Computed values

Ba3Au4Al4 in I-43m by r2SCAN meta-GGA → cell volume per atom 25.1 Å³/atom
Ag2V3SeS6 in Amm2 by r2SCAN meta-GGA → cell volume per atom 17.7 Å³/atom
Cs3YBi2 in Ibam by r2SCAN+rVV10 → cell volume per atom 51.3 Å³/atom
RbLaVS4 in P-1 by r2SCAN+rVV10 → cell volume per atom 27.2 Å³/atom
HfMn6Co6 in Immm by r2SCAN meta-GGA → cell volume per atom 13.2 Å³/atom
TiCrRuAl in F-43m by r2SCAN meta-GGA → cell volume per atom 14.2 Å³/atom
Ba4LaTiNb3O15 in P3m1 by r2SCAN meta-GGA → cell volume per atom 13.9 Å³/atom
Ti3Pd2Zn in P4mm by r2SCAN meta-GGA → cell volume per atom 15.5 Å³/atom
Pa2S5 in C2/c by r2SCAN meta-GGA → cell volume per atom 22.0 Å³/atom
Cs2PdCl2F2 in Cmmm by r2SCAN+rVV10 → cell volume per atom 27.1 Å³/atom
YIrH6 in R-3m by r2SCAN meta-GGA → cell volume per atom 8.4 Å³/atom
CaLaAuSi3 in Fmmm by r2SCAN meta-GGA → cell volume per atom 21.9 Å³/atom
IrSn3S in C2/c by r2SCAN meta-GGA → cell volume per atom 23.8 Å³/atom
Cs2KNbTe4 in I-42m by r2SCAN+rVV10 → cell volume per atom 43.6 Å³/atom
Zr6Mn7 in C2/m by r2SCAN meta-GGA → cell volume per atom 18.0 Å³/atom
Cs2Co3RhF12 in C2/m by r2SCAN+U → cell volume per atom 15.7 Å³/atom
Zr5Sb3O in P63/mcm by r2SCAN meta-GGA → cell volume per atom 19.6 Å³/atom
CaAuGaAl in Amm2 by r2SCAN meta-GGA → cell volume per atom 19.7 Å³/atom
SrNi3Ti4O12 in Im-3 by r2SCAN+U → cell volume per atom 10.4 Å³/atom
ZnGaAl in C2/m by r2SCAN meta-GGA → cell volume per atom 16.3 Å³/atom
MgBeB14 in Imma by r2SCAN meta-GGA → cell volume per atom 7.4 Å³/atom
Y2Cu3Ga in Fmmm by r2SCAN meta-GGA → cell volume per atom 18.9 Å³/atom
Ni3Pt2 in R-3m by r2SCAN meta-GGA → cell volume per atom 12.9 Å³/atom
BiSb in Imm2 by r2SCAN+rVV10 → cell volume per atom 33.0 Å³/atom
YRu3Ga2 in P6/mmm by r2SCAN meta-GGA → cell volume per atom 17.0 Å³/atom
Ce6Mg23Sn in Fm-3m by r2SCAN meta-GGA → cell volume per atom 26.1 Å³/atom; vs lab value: volume 26.09 Å³/atom (298 K, diffraction)
Ho3NbO7 in P-1 by r2SCAN meta-GGA → cell volume per atom 13.0 Å³/atom
K2U2VSe6 in C2/m by r2SCAN+rVV10 → cell volume per atom 29.5 Å³/atom
NiCoPd2Te6 in R3 by r2SCAN meta-GGA → cell volume per atom 23.3 Å³/atom
3R-NbS2 in R3m by r2SCAN+rVV10 → cell volume per atom 19.7 Å³/atom
Mg3Ag4Sn2 in C2/m by r2SCAN meta-GGA → cell volume per atom 21.1 Å³/atom
Na4ZnU3N8 in R-3m by r2SCAN meta-GGA → cell volume per atom 14.1 Å³/atom